Simulation summary

compound & space group & case & theory & remark & result & experiment \\
\hline
In$_3$AlAs$_3$P & #160 & - & SCAN & doubtful: it includes the strain energy of another functional's geometry & E$_f$ -0.4 eV/atom & - \\
BaCaTi2O6 & Fm-3m & - & PBEsol & - & atomic volume 12 Å³/atom & - \\
Ge$_5$C$_3$ & #25 & - & LDA & - & atomic volume 14 Å³/atom & - \\
Ba$_2$TiTaO$_6$ & #123 & - & r2SCAN & doubtful: it includes the strain energy of another functional's geometry & E$_f$ -3.4 eV/atom & - \\
MgZnP$_2$C$_2$ & #25 & - & PBEsol & - & E$_f$ 0.2 eV/atom & - \\
RbK2Co2O4 & F222 & - & PBE+U & - & largest single-site spin moment (m$_{max}$) 2.840 Bohr magnetons & - \\
CrFe$_3$O$_6$ & #146 & - & LDA & - & net magnetization 0.2 μB per atom & - \\
Hf$_3$ZrO$_8$ & #115 & on the lattice of Hf3TiO8 & PBE & - & computed energy band gap 4.6 eV & - \\
WMoRu6 & P-6m2 & - & MACE-MPA-0 (machine-learned potential) & - & VRH shear modulus G 161.8 GPa; polycrystalline Young's modulus (Hill) 416.0 GPa; stiffness matrix element C11 539.2 GPa; stiffness matrix element C12 186.0 GPa; stiffness matrix element C13 212.0 GPa; stiffness matrix element C33 620.1 GPa & - \\
Sn$_3$PtS$_7$Se & #160 & - & PET-OMAD-S (machine-learned potential) & - & E$_f$ -0.4 eV/atom & - \\
B2 ScCu & Pm-3m & - & optB86b-vdW & - & computed energy band gap 0.0 eV & band gap 0 eV (CsCl type, a metal, no gap) \\
fcc Au & - & - & WC & - & bulk modulus B$_0$ 174 GPa & bulk modulus 173 GPa \\
TiVO$_4$ & #65 & -3% uniaxial strain along [010] & LDA+U & - & net magnetization 0.2 μB per atom & - \\
MgRuAs$_2$ & #160 & - & r2SCAN & - & near-Fermi-level density of states (DOS, window half-width ≈ 0.2 eV) 0.877 states/eV per atom; average v$_F$ 3.368 10⁵ m/s & - \\
TaWMoP3 & Amm2 & - & PET-OMat-S (machine-learned potential) & - & bulk modulus B$_0$ 209 GPa & - \\
La$_2$PN & #123 & - & PBE & - & bulk modulus B$_0$ 81 GPa & - \\
C$_5$Ge$_2$Si$_5$ & #25 & - & PET-MAD-S 1.6 (machine-learned potential) & - & VRH shear modulus G 91.07 GPa; polycrystalline Young's modulus (Hill) 230.8 GPa; ν$_{VRH}$ 0.267; calculated Vickers hardness (empirical relation) 13.75 GPa; speed of sound (longitudinal, polycrystalline) 8.558 km/s; aggregate shear-wave velocity V$_S$ 4.823 km/s & - \\
Y$_3$Sc$_2$In$_3$N$_8$ & #8 & +1% biaxial strain in the (010) plane & PET-OMAD-S (machine-learned potential) & - & strain energy 2.674 meV per atom; average in-plane normal stress (+ tensile, − compressive) 3.351 GPa & - \\
MoVS2Se2 & P3m1 & +1.5% biaxial strain in the (0001) plane & PBE+D3(BJ) & - & a-axis lattice constant 3.262 Å; c-axis lattice parameter 12.05 Å; calculated density 5.516 g/cm³; mean NN distance 2.427 Å; shortest bond length from S to its first coordination sphere 2.352 Å; longest S–neighbour distance in the first coordination sphere 2.413 Å & - \\
In$_3$AlN$_4$ & #8 & - & PBEsol & - & effective mass of electrons 0.07 mₑ & - \\
TeBr$_2$ & #136 & at 2 GPa & PBEsol+D3(BJ) & - & effective mass of electrons 0.32 mₑ & - \\
Rb$_3$CsCl$_3$I & #221 & +2% uniaxial strain along [110], other dimensions held & LDA & - & computed direct band gap 4.320 eV & - \\
Ga$_2$Al$_3$Sb$_5$ & #44 & -1.5% biaxial strain in the (100) plane & r2SCAN & - & atomic volume 29 Å³/atom & - \\
PbSiCTe & #160 & at 1 GPa & r2SCAN+rVV10 & - & volume change -3.924 % & - \\
Hf$_3$ZrS$_5$Se$_3$ & #6 & - & GLLB-SC & - & hole effective mass (harmonic mean over directions) 0.353 mₑ & - \\
BaSrRuTiO$_6$ & #119 & - & PBE & - & a-axis lattice constant 5.638 Å; c-axis lattice parameter 7.962 Å; calculated density 6.167 g/cm³; mean NN distance 2.150 Å & - \\
ScGaO$_3$ & #161 & - & PBEsol & - & atomic volume 11 Å³/atom & - \\
GaIn$_2$As$_3$ & #63 & at 2 GPa & PET-OMat-S (machine-learned potential) & doubtful: it relaxed to a cell whose proportions differ from the given one's by over 8% & atomic volume 26 Å³/atom & - \\
Ni$_2$PtCuAl$_2$ & #115 & at 20 GPa & LDA & - & atomic volume 13 Å³/atom & - \\
Ga$_5$P$_3$As$_2$ & #160 & - & GFN1-xTB (tight binding) & - & atomic volume 23 Å³/atom & - \\
In$_2$Ga$_2$AlSb$_5$ & #160 & - & r2SCAN & - & atomic volume 32 Å³/atom & - \\
GdB$_{12}$ & #225 & +2% uniaxial strain along [110] & PBEsol & - & calculated density 4.500 g/cm³; mean NN distance 1.808 Å; shortest bond length from B to its first coordination sphere 1.707 Å; longest B–neighbour distance in the first coordination sphere 1.809 Å; mean lateral strain ε$_{lat}$ -0.267 % & unstrained GdB12 (cubic, Fm-3m): density 4.475 g/cm³ \\